We ran SevenNet-l3i5+D3(BJ) (machine-learned potential) on β-gallium(III) nitride and found that its cell volume per atom is 11.5 Å³/atom. When GaN (P63mc) is measured, the volume is 11.52 Å³/atom (diffraction).
We ran HSE06 on platinum at the copper position in Cu2InGaO4 in P-3m1 (1 out of 8) and found that its computed energy separation between the highest filled and lowest empty states is 0.566 eV, its total spin moment m_s of the cell is 1 μ_B and its largest local spin magnetic moment μ_spin is 0.453 μ_B.
We ran PBE on Sr4Pt3AuAs4 in P63/mmc and found that its cell volume per atom is 24.6 Å³/atom.
We ran PBE+SOC on the (001) surface of rock-salt LaSe in Fm-3m (12.2 Å film) and found that its density of states N(E) averaged over approximately E_F ± 0.2 eV is 0.661 states/eV per atom.
When the (110) surface of ZnO in F-43m (8.1 Å film) is calculated with HSE06@PBE, the computed minimum direct band gap is 2.880 eV. Measurements on bulk ZnO (zinc blende, F-43m) find a band gap of 3.27 eV.
When the (0001) face of hcp zinc metal in P63/mmc (7.4 Å thick layer) is calculated with PBE, the density of states N(E) averaged over approximately E_F ± 0.2 eV is 0.206 states/eV per atom.
We ran PET-MAD-S 1.6+D3(BJ) (machine-learned potential) on In2GaSe3 in P1 and found that its lowest ω_opt(Γ) (< 0 if imaginary) is 42.12 cm^-1.
When BiSbSeTe2 in P21/m is calculated with PBE (remark: doubtful: the gap is so narrow that the bands may be crossed or inverted), the computed minimum direct band gap is 0.285 eV.
We ran HSE03 on LiSrTiH6 in F-43m and found that its computed energy separation between the highest filled and lowest empty states is 1.860 eV and its largest local spin magnetic moment μ_spin is 0.867 μ_B.
We ran MACE-MPA-0 (machine-learned potential) on a neutral germanium vacancy (site 1 of 2) in MgZnGe2O6 in R3 (relative to the pure elements, supercell of 40 atoms) and found that its ΔE_f is 9.77 eV.
We ran GFN1-xTB (tight binding) on Ge3CSi16 in P1 and found that its average electron effective mass is 0.43 m0.
When the (100) face of MnP-type rhodium monogermanide (11.3 Å thick layer) is calculated with PBE, the electron work function is 4.54 eV.